Computed values

cubic perovskite MgCsF$_{3}$ (+3% axial strain in the [111] direction) was studied in PBE, where its electron band mass equals 0.44 m_0. Within r2SCAN, PbNbAsO6 (P312) is found to have a bulk modulus of 115 GPa. Within PBE, Cd$_{4}$As$_{2}$S (P3m1) (biaxially strained by -2% in the (0001) plane) is found to have a mean atomic volume of 29.4 Å³ per atom. Within PET-MAD-S 1.6 (machine-learned potential), Ti$_{3}$ZrSi$_{4}$ (Pmmm) is found to have a formation energy of -0.51 eV per atom. InCuS$_{2}$ (P3m1) was studied in LDA, where its formation energy equals -0.52 eV per atom. In the lab, InCuS2 (I-42d) shows a formation enthalpy of -222 kJ/mol (give or take 0.034, from 902 to 1,110 K, by Knudsen-cell mass spectrometry). Within LDA, AgLi$_{2}$Sb (Cmcm) (biaxially strained by +1.6% in the (001) plane) is found to have a strain energy per atom of 2.156 meV atom⁻¹ and a mean in-plane normal stress in the tension-positive convention of 1.105 GPa. Cr$_{2}$TiZrN$_{4}$ (P2/m) was studied in r2SCAN (remark: doubtful), where its electronic DOS in a window of about ±0.2 eV centered on the Fermi energy equals 0.230 states/eV per atom, its spin polarisation near the Fermi level equals -76.64 % and its largest single-site spin moment (m$_{max}$) equals 2.520 μB. Zr$_{2}$CO (R$\bar{3}$m) was studied in MACE-MPA-0 (machine-learned potential), where its mean atomic volume equals 12.7 Å³ per atom. Within HSE03, LiNaB$_{2}$O$_{4}$ (C2) (remark: doubtful: it includes the strain energy of another functional's geometry) is found to have a relative energy vs. the I$\bar{4}$ ordering with 100% heteroatomic pairs of -2.217 meV atom⁻¹. VHfCSi (R3m) was studied in r2SCAN+D3(BJ) (remark: doubtful: it includes the strain energy of another functional's geometry), where its formation energy equals -0.55 eV per atom. Within PBEsol, Nb2Te5 (Cmmm) is found to have an electronic DOS in a window of about ±0.2 eV centered on the Fermi energy of 0.717 states/eV per atom. Within HSE06, CdP$_{4}$ (P2$_{1}$/c) (+2.25% axial strain in the [001] direction) is found to have a calculated min. direct gap of 1.234 eV. As measured, unstrained CdP4 (P21/c) has a band gap of 0.91 eV. LaSiGeTaO$_{8}$ (I$\bar{4}$m2) (biaxially strained by +1.5% in the (100) plane, cell otherwise fixed) was studied in PBEsol, where its calculated min. direct gap equals 3.025 eV. NbTiSi2 (Cmmm) was studied in vdW-DF-cx, where its mean atomic volume equals 15.2 Å³ per atom. CdPt$_{6}$Li (P4/mmm) was studied in PBEsol, where its density ρ equals 18.03 g/cc, its mean NN distance equals 2.711 angstrom, its cell length a equals 3.903 angstrom, its length of lattice vector c equals 7.800 angstrom and its average Cd-site bond length (12 nearest neighbors) equals 2.803 angstrom. Within LDA, Hf$_{3}$Si$_{3}$N$_{8}$ (R3) is found to have a directional harmonic mean hole mass ⟨1/m$_{h}$*⟩⁻¹ of 1.842 m_0. A freestanding sheet of BiSbSe$_{3}$ was studied in r2SCAN (remark: doubtful), where its ionization potential (IP) equals 5.85 eV. Within PBEsol, Ga$_{3}$In$_{2}$P$_{5}$ (R3m) (biaxially strained by -0.75% in the (0001) plane) is found to have a calculated min. direct gap of 0.837 eV. When Ga0.6In0.4P (alloy, F-43m) is measured, the band gap is 1.85 eV (approximate, 30-35 nm film made by In ion implantation into GaP(111) and annealing). Within rev-vdW-DF2, SnAl$_{2}$CdO$_{6}$ (P$\bar{3}$m1) is found to have a mean atomic volume of 11.8 Å³ per atom. AgSb$_{2}$AlSe$_{5}$ (P3m1) was studied in r2SCAN+rVV10, where its electronic DOS in a window of about ±0.2 eV centered on the Fermi energy equals 0.163 states/eV per atom. YKF$_{4}$ (R$\bar{3}$m) was studied in HSE06@PBE, where its calculated min. direct gap equals 9.248 eV. InScN$_{2}$ (P3m1) was studied in PBE, where its mean atomic volume equals 15.3 Å³ per atom. PSe (P$\bar{3}$m1) was studied in PBE+D3(BJ), where its mean atomic volume equals 19.3 Å³ per atom. WMo2ReS8 (Pmm2) was studied in PBE (remark: doubtful: it includes the strain energy of another functional's geometry), where its formation energy equals -0.72 eV per atom. Within PET-OMat-S (machine-learned potential), In$_{4}$TeSe$_{2}$S (Fmm2) (biaxially strained by -4.5% in the (001) plane, cell otherwise fixed) is found to have a strain energy per atom of 25.39 meV atom⁻¹ and a mean in-plane normal stress in the tension-positive convention of -3.430 GPa. Within PET-OMat-S (machine-learned potential), In2AlSb3 (C2221) is found to have an energy relative to the ordered I$\bar{4}$m2 structure of -4.382 meV atom⁻¹. SnCdSe$_{2}$ (P$\bar{6}$m2) (at 3 GPa) was studied in rVV10, where its calculated E$_{gap}$ equals 0.00 eV. Within PBE, NaCl-type ScP is found to have a density ρ of 3.359 g/cc, a mean NN distance of 2.657 angstrom, a cell length a of 5.315 angstrom and an average P-site bond length (6 nearest neighbors) of 2.657 angstrom. Experimentally, it has a density of 3.28 g/cm³ (X-ray) and a = 5.312 Å (X-ray diffraction). Within rev-vdW-DF2, SiC (P6$_{3}$/mmc) is found to have a cell length a of 3.097 angstrom, a length of lattice vector c of 7.000 angstrom, a density ρ of 2.291 g/cc, a mean NN distance of 1.788 angstrom, a shortest Si nearest-neighbour distance of 1.788 angstrom and a longest Si bond length in the first coordination shell of 1.788 angstrom. Experimentally, SiC (moissanite (hexagonal), P63mc) has a density of 3.2 g/cm³. Al$_{2}$YLaO$_{6}$ (I$\bar{4}$2m) (biaxially strained by +2.4% in the (001) plane, cell otherwise fixed) was studied in PBEsol, where its calculated min. direct gap equals 3.703 eV. Within LDA, Ge$_{2}$VBiS$_{5}$ (P3m1) (at 3 GPa) is found to have a magnetic moment per atom of 0.22 μB/atom. TiZrPb$_{2}$O$_{6}$ (I4mm) (biaxially strained by -2.4% in the (001) plane) was studied in r2SCAN (remark: doubtful), where its length of lattice vector c equals 8.879 angstrom, its shortest Zr nearest-neighbour distance equals 1.919 angstrom, its longest Zr bond length in the first coordination shell equals 2.693 angstrom and its out-of-plane strain normal to (001) equals 6.148 %.